1. Eu2H(BO3) (space group C2/m): r²SCAN+rVV10 ρ 6.57 g/cm^3, E_hull (compound itself excluded from the hull) 120 meV/atom, cohesive energy (E_coh) 5.64 eV atom⁻¹, total density of states (TDOS) at EF 0.07 per eV per atom
2. tetragonal Ag1 Cl4 Rb2 (space group P4/mmm, No. 123): r²SCAN+rVV10 ρ 3.09 g/cm^3, E_hull (compound itself excluded from the hull) 49 meV/atom, cohesive energy (E_coh) 3.02 eV atom⁻¹
3. trigonal Al1 H1 Si1 Sr1 (space group P-3m1, No. 164): r²SCANh calculated band gap 0.87 eV [measured: Al1 H1 Si1 Sr1 (P3m1): optical gap 0.63 eV (at an unstated temperature, by optical absorption)]
4. rhombohedral Ca1 F6 Li2 Mg1 (space group R3, No. 146): r²SCAN0 heat of formation -3.72 eV atom⁻¹
5. orthorhombic I3 Pb1 Tl1 (space group Cmcm, No. 63): r²SCAN+rVV10 heat of formation -0.73 eV atom⁻¹
6. tetragonal Be4 F6 O1 (space group P42/nmc, No. 137): r²SCAN+rVV10 ρ 2.70 g/cm^3, E_hull (compound itself excluded from the hull) 51 meV/atom, cohesive energy (E_coh) 5.54 eV atom⁻¹
7. monoclinic C3H3N3Cl4 (space group C2, No. 5): r²SCAN+rVV10 heat of formation -0.03 eV atom⁻¹
8. rhombohedral Cr1 O3 V1 (space group R-3, No. 148): r²SCAN+U calculated direct gap Eg^dir 1.25 eV
9. tetragonal Al1 Co4 Fe2 Si1 (space group P4/mmm, No. 123): PBE ρ 7.35 g/cm^3, E_hull (compound itself excluded from the hull) -11 meV/atom, cohesive energy (E_coh) 5.11 eV atom⁻¹, total density of states (TDOS) at EF 0.29 per eV per atom
10. triclinic Cd1 O7 S1 Se1 (space group P-1, No. 2): r2SCAN modulus of elasticity in shear 11 GPa, Young's modulus (Y) 24 GPa
11. MoSCl (space group F-43m): rev-vdW-DF2 calculated direct gap Eg^dir 0.84 eV
12. cubic Cu3 Lu1 O4 (space group Pm-3n, No. 223): r2SCAN heat of formation -1.58 eV atom⁻¹
13. orthorhombic B4 Fe3 Ni1 Zn1 (space group Imm2, No. 44): r2SCAN ρ 7.13 g/cm^3, cohesive energy (E_coh) 5.19 eV atom⁻¹, total density of states (TDOS) at EF 0.355 per eV per atom
14. monoclinic Hf4 Mo5 Ta2 V7 (space group C2/m, No. 12): PBE ρ 10.60 g/cm^3, E_hull (compound itself excluded from the hull) 8 meV/atom, cohesive energy (E_coh) 6.31 eV atom⁻¹, total density of states (TDOS) at EF 1.01 per eV per atom
15. monoclinic As2 Ba1 Pd2 (space group C2/m, No. 12): r2SCAN magnetization M 0.00 μB per atom
16. LiMgPO4 (space group Pnma): r²SCAN0 heat of formation -2.83 eV atom⁻¹
17. orthorhombic B2 Fe3 Pd1 (space group Fmm2, No. 42): r2SCAN atomic volume 9.9 Å3/atom
18. KMgMnSb2 (space group I-4m2): r2SCAN calculated band gap 0.00 eV
19. Cs2La2Ti3O10 (space group I4/mmm): r2SCAN ρ 5.67 g/cm^3, E_hull (compound itself excluded from the hull) 3 meV/atom, cohesive energy (E_coh) 6.32 eV atom⁻¹
20. orthorhombic F1 O1 V1 (space group Pmn21, No. 31): r²SCANh calculated direct gap Eg^dir 1.67 eV, ρ 4.38 g/cm^3 [measured: F1 O1 V1 (rutile, P42/mnm): density 4.41 g/cm³ (X-ray density, X-ray cell)]
21. CaZn2N2 (space group P-3m1): HSE06 calculated band gap 1.86 eV [measured: band gap 1.9 eV (crystalline CaZn2N2, powder, 300 K, optical absorption)]
22. Bi2O2S (space group Amm2): r²SCAN+rVV10 heat of formation -1.05 eV atom⁻¹
23. trigonal Mo1 S3 Se1 V1 (space group P3m1, No. 156): r²SCAN+rVV10 (remark: the magnetic order is undecided) max. atomic moment 0.91 Bohr magnetons, magnetization 0.10 T, FM stabilisation energy against the most favourable competing order 0.0 meV per magnetic atom
24. cubic F6 In1 Na1 Tl2 (space group Fm-3m, No. 225): HSE06 calculated direct gap Eg^dir 5.43 eV
25. rhombohedral Fe1 Mg1 Mn1 O6 Os1 (space group R3, No. 146): r2SCAN heat of formation -1.80 eV atom⁻¹
26. cubic Br6 Na1 Rb2 Sb1 (space group Fm-3m, No. 225): HSEsol calculated band gap 3.11 eV
27. tetragonal Li2 O2 Zn1 (space group P-4m2, No. 115): HSE06 atomic volume 9.5 Å3/atom
28. rhombohedral Bi1 Br3 O3 Sr3 (space group R3m, No. 160): an optimally tuned hybrid (PBE-based) tuned fraction of short-range exact exchange 47.5 %, WF spread Ω for the orbital used to tune the hybrid 1.97 Å²
29. monoclinic Au1 K2 P1 Se4 (space group P21/m, No. 11): r²SCAN+rVV10 atomic volume 28.5 Å3/atom
30. monoclinic Mn2 O6 Te1 (space group P2, No. 3): r²SCAN+U heat of formation -1.56 eV atom⁻¹
31. tetragonal Ag1 Ni4 Rb1 Se4 (space group P4/mmm, No. 123): r²SCAN+rVV10 ρ 6.55 g/cm^3, E_hull (compound itself excluded from the hull) 141 meV/atom, cohesive energy (E_coh) 3.78 eV atom⁻¹, total density of states (TDOS) at EF 0.54 per eV per atom
32. trigonal Al2 Ba3 Si4 (space group P-3m1, No. 164): r2SCAN heat of formation -0.45 eV atom⁻¹